ThCo2Si2 (I4/mmm): theory against experiment

Lattice constant a: calculated: DFT-PBEsol 3.988 Å | measured: 4.015 Å (diffraction)
Lattice constant c: calculated: DFT-PBEsol 9.571 Å | measured: 9.76 Å (diffraction)